HSE06+D3 gives C<sub>2</sub>H<sub>3</sub>AuClN (P2<sub>1</sub>/m, no. 11) (under an applied pressure of 0.5 GPa) an average volume per atom of 14.2 A^3/atom.
PET-MAD-S 1.6 (machine-learned potential) predicts that the sodium lithium tin chloride NaLiSn<sub>4</sub>Cl<sub>10</sub> (I422, no. 97) (under an applied pressure of 6 GPa) has an average volume per atom of 21.7 A^3/atom.
PET-OMat-S (machine-learned potential) predicts that PtPd2NiGe4 (Pm) (+1.5% uniaxial strain along [001]) has an average volume per atom of 16.1 A^3/atom.
SevenNet-0 (machine-learned potential) gives Y<sub>2</sub>AsBi (P4/mmm, no. 123) an average volume per atom of 28.7 A^3/atom.
DFT (PBEsol) gives Ba2PbTiO6 (Fm-3m) (+2% biaxial strain in the (001) plane) an average volume per atom of 14.4 A^3/atom.
PET-MAD-S 1.6 (machine-learned potential) predicts that Sc3B2N5 (I-4m2) has an average volume per atom of 10.5 A^3/atom.
MACE-MPA-0 (machine-learned potential) gives orthorhombic MnCoSi (Pnma, no. 62) (+1% axial strain in the [010] direction) an average volume per atom of 12.0 A^3/atom. As measured, unstrained MnCoSi (Pnma) has a volume of 12.34 Å³/atom (diffraction).
r2SCAN-L predicts that Sc<sub>2</sub>S<sub>2</sub>Te (I4/mmm, no. 139) has an average volume per atom of 23.4 A^3/atom.
GAM predicts that In<sub>3</sub>GaAs<sub>2</sub>Sb<sub>2</sub> (Pmm2, no. 25) (under biaxial strain of +3% in the (001) plane) has an average volume per atom of 34.1 A^3/atom.
MACE-MPA-0 (machine-learned potential) gives Sr2UP2O10 (C2/m) an average volume per atom of 14.7 A^3/atom.
SOGGA11 predicts that the Mg-Sn compound Mg<sub>7</sub>Sn (Fm-3m, no. 225) has an average volume per atom of 24.4 A^3/atom.
DFT (PBEsol) gives GaAl<sub>2</sub>N<sub>2</sub>As (P3m1, no. 156) (under biaxial strain of +0.75% in the (10-10) plane) an average volume per atom of 14.0 A^3/atom.
DFT (PBEsol) gives Ag<sub>2</sub>SO<sub>3</sub> (silver sulfite) (P2<sub>1</sub>/c, no. 14) an average volume per atom of 14.3 A^3/atom. In experiments on it, the volume is 14.69 Å³/atom (diffraction).
DFT (PBEsol) predicts that Mn8Co10NiPd (I4/mmm) (-2.4% biaxial strain in the (001) plane) has an average volume per atom of 11.0 A^3/atom.
DFT (r2SCAN) gives the La-Rh-In-Ga compound La<sub>3</sub>Rh<sub>2</sub>InGa<sub>2</sub> (Amm2, no. 38) an average volume per atom of 24.2 A^3/atom.
hybrid DFT (HSE06) gives the Ti-V compound TiV<sub>15</sub> (Pm-3m, no. 221) an average volume per atom of 13.3 A^3/atom.
PET-OMat-S (machine-learned potential) predicts that the Y-Pt-In-Ga compound Y<sub>2</sub>Pt<sub>4</sub>InGa (P-3m1, no. 164) has an average volume per atom of 19.9 A^3/atom.
DFT (r2SCAN) gives InGa<sub>5</sub>B<sub>2</sub>P<sub>8</sub> (R3m, no. 160) an average volume per atom of 18.7 A^3/atom.
MS-B86bl predicts that Cd3 Mg1 S1 Se1 Te2 (#8) has an average volume per atom of 30.8 A^3/atom.
r2SCAN+D3(BJ) predicts that TeF<sub>6</sub> (tellurium hexafluoride) (Im-3m, no. 229) (under an applied pressure of 6 GPa) has an average volume per atom of 14.3 A^3/atom.
r2SCAN+rVV10 predicts that the V-Ta compound V<sub>5</sub>Ta (P-62m, no. 189) has an average volume per atom of 14.4 A^3/atom.
DFT (r2SCAN) gives MgGeS<sub>2</sub> (P4/mmm, no. 123) an average volume per atom of 18.6 A^3/atom.
r2SCAN+D3(BJ) gives SOCl2 (P21/c) (at 1 GPa) an average volume per atom of 21.2 A^3/atom.
MS1 gives the Ti-W-Al compound TiW<sub>6</sub>Al (R-3m, no. 166) an average volume per atom of 15.5 A^3/atom.
PET-OMat-S (machine-learned potential) predicts that the Mo-Au compound MoAu<sub>4</sub> (C2/m, no. 12) (under biaxial strain of +1% in the (010) plane) has an average volume per atom of 17.5 A^3/atom.
PET-OMat-S (machine-learned potential) gives the Cr-Ir-Rh-Pd compound CrIr<sub>4</sub>Rh<sub>2</sub>Pd (P-4m2, no. 115) an average volume per atom of 14.1 A^3/atom.
DFT (PBEsol) gives the samarium nickel ruthenium germanide SmNiRuGe<sub>2</sub> (I-4m2, no. 119) an average volume per atom of 17.0 A^3/atom.
EAM (force field) gives 4H hexagonal silver (-3% axial strain in the [0001] direction) an average volume per atom of 16.9 A^3/atom. Measurements on unstrained Ag (P63/mmc) find a volume of 18.04 Å³/atom (diffraction).
r2SCAN+D3(BJ) predicts that the copper tin oxide CuSn<sub>2</sub>O<sub>3</sub> (P4mm, no. 99) (+1.5% axial strain in the [110] direction) has an average volume per atom of 16.0 A^3/atom.
DFT (r2SCAN) predicts that the lanthanum bismuth telluride La<sub>4</sub>Bi<sub>3</sub>Te (Fmmm, no. 69) has an average volume per atom of 36.2 A^3/atom.
HSE12s+SOC predicts that PdTl6 (P4/mmm) has an average volume per atom of 27.5 A^3/atom.
DFT (r2SCAN) gives K<sub>2</sub>Sn<sub>4</sub>SeS<sub>7</sub> (P1, no. 1) (under biaxial strain of +3% in the (010) plane) an average volume per atom of 31.9 A^3/atom.